Calculated properties

NiO2 in P63mc by HSE06+D3(BJ) -> calculated band gap 2.71 eV
SrLaCuS3 in Cmcm, +1.6% uniaxial strain along [010], other dimensions held by HSE06 -> calculated band gap 2.35 eV [experimental value: unstrained SrLaCuS3 (alloy, Pnma): band gap = 1.86 eV (diffuse reflectance)]